Experiment gives MnAl2O4 (Fd-3m) a C44 of 124.9 GPa (single crystal, Brillouin scattering). According to vdW-DF-cx, MnAl₂O₄ spinel (Fd3̄m) has a c33 of 263 GPa, a c44 of 91.1 GPa and a c66 of 91.1 GPa.